Ho6Ir2Au in No. 174 by r2SCAN (remark: 4f moments left out) => magnetic moment 0.0 μB/atom
Sm3BiN in Pm-3m by PBEsol => f → unoccupied band transition energy within Hubbard-I 5.4 eV
Pb(OH)Cl in No. 186 by r2SCAN+rVV10 => magnetic moment 0.0 μB/atom
CeSi2 in No. 141 by r2SCAN => formation energy -0.7 eV per atom [experiment: formation enthalpy = -50 kcal/mol, or -0.723 eV/atom (298 K)]
Cs2Sn2Se2S3 in No. 15 by r2SCAN+rVV10 => magnetic moment 0.0 μB/atom
NaScTe2 in No. 166 by PBE => formation energy -1.2 eV per atom
Cs2RbLuCl6 in No. 225 by r2SCAN => magnetic moment 0.0 μB/atom
Fe2OI2 in No. 139 by r2SCAN => maximum on-site magnetic moment 3.19 μ_B, saturation magnetic polarisation Js 0.00 T, E(lowest non-FM order) − E(FM) -48 meV per magnetic atom
ordered K0.5Na0.5AlS2 in No. 4 by r2SCAN+rVV10 => theoretical density 2.21 g cm⁻³, E_coh 4.17 eV per atom
LuVO3 in Pnma, element: V by r2SCAN+U+V => average linear-response Hubbard U (r2SCAN) 5.59 eV, average intersite interaction V with the ligands from r2SCAN linear-response theory 0.85 eV
monoclinic Ag2CO3 by optB86b-vdW => V/N 13 A^3/atom [experiment: volume = 12.57 Å³/atom (diffraction)]
Co2TiIn in No. 225 by r2SCAN => maximum on-site magnetic moment 1.38 μ_B, saturation magnetic polarisation Js 0.00 T, absolute value of the spin polarization at EF 0.0 %, E(lowest non-FM order) − E(FM) -70 meV per magnetic atom
Cs2BiF5 in No. 107 by G0W0 from r2SCAN (with r2SCAN's spin-orbit coupling added) => calculated minimum direct band gap (G0W0+SOC) 8.02 eV, calculated G0W0+SOC direct–fundamental gap difference 0.11 eV
Be2AlF7 in No. 139 by r2SCAN => formation energy -3.5 eV per atom
Ca3YMn3O9 in P1 by r2SCAN+U => magnetic moment 0.8 μB/atom
YPt2In in P63/mmc by r2SCAN => G-modulus 40 GPa, Young modulus 109 GPa